Simulation summary

compound; symmetry; system; theory; remark; result; lab value
rhombohedral Tl3AsS3; #160; -; PET-OMat-S (machine-learned potential); -; mean atomic volume 29 Å³/atom; volume = 26.41 Å³/atom (diffraction)
Ag6SiSb; Pmm2; -; rSCAN; -; mean density of states in a window of roughly ±0.4 eV centred on EF 0.236 states/eV per atom; -
Hf3TiN4; I4/mmm; neutral Hf vacancy (site 1 of 2), 32-atom cell, from the pure elements; PET-OMAD-S (machine-learned potential); -; formation energy 2.9 eV; -
tetragonal HfZrO4; #88; -; PBEsol; -; "cell parameter a 5.048 angstrom; cell parameter along the c axis 10.31 angstrom; mass per unit volume 8.439 g/cc; average nearest-neighbor distance ⟨dNN⟩ 2.060 angstrom; minimum atomic pair distance r_min 2.056 angstrom"; -
NbV2SnO8; Immm; -; PBEsol; -; ΔHf -2.3 eV/atom; -
Bi2Te2Se; R3m; sheet, 2 layers; LDA; doubtful; VBM depth below vacuum 4.8 eV; -
fcc Pa; -; substitutional Hf, on 1 of 27 sublattice sites; r2SCAN; -; "cell parameter a 4.644 angstrom; avg. dopant–NN distance (12 neighbors) 3.264 angstrom; per-atom volume change ΔV/V0 -0.444 %"; -
molybdenite (MoS2); #194; neutral S vacancy, supercell of 24 atoms, under sulfur-rich conditions; PBE+D3(BJ); -; formation energy 3.3 eV; -